Simulation summary

BaAl5 (P6/mmm) | r²SCAN | formation energy from the elements -0.16 eV atom⁻¹
Ni4UO5 (I4/m) | r²SCAN+U | formation energy from the elements -1.39 eV atom⁻¹
Ba6PdPt (P312) | r²SCAN | formation energy from the elements -0.47 eV atom⁻¹
Ac2RuZn (Amm2) | r²SCAN | formation energy from the elements -0.19 eV atom⁻¹
Na2CaTiS4 (C2) | r²SCAN+rVV10 | formation energy from the elements -1.72 eV atom⁻¹
Hf2Ti4CN (Immm) | r²SCAN | formation energy from the elements -0.81 eV atom⁻¹
KNa3InBr5 (I4mm) | r²SCAN+rVV10 | formation energy from the elements -1.58 eV atom⁻¹
NiMnIn2O6 (R3) | r²SCAN+U | formation energy from the elements -1.75 eV atom⁻¹
RbBa4B3N6 (Im-3m) | r²SCAN | formation energy from the elements -1.10 eV atom⁻¹
M'-yttrium tantalate (P2/c) | r²SCAN | formation energy from the elements -3.57 eV atom⁻¹; vs measured: formation enthalpy -2067 kJ/mol (M' monoclinic, powder, 298 K, oxide melt solution calorimetry with literature oxide enthalpies)
rock salt strontium sulfide | optB86b-vdW | formation energy from the elements -2.31 eV atom⁻¹; vs measured: formation enthalpy -468.6 kJ/mol
chlorine nitrate (P2_1) | vdW-DF3-opt2 | formation energy from the elements -0.22 eV atom⁻¹
Ti2Mo3Si3 (Fmm2) | r²SCAN+rVV10 | formation energy from the elements -0.64 eV atom⁻¹
lead iodide (Fm-3m) | r²SCAN+rVV10 | formation energy from the elements -0.62 eV atom⁻¹; vs measured: PbI2 (P-3m1): formation enthalpy -175.5 kJ/mol (standard enthalpy quoted from a thermochemical table)
KNbB2O6 (Pmn21), no spin | r²SCAN+rVV10 | formation energy from the elements -2.72 eV atom⁻¹
TiGeO4 (I4_1md) | r²SCAN | formation energy from the elements -2.52 eV atom⁻¹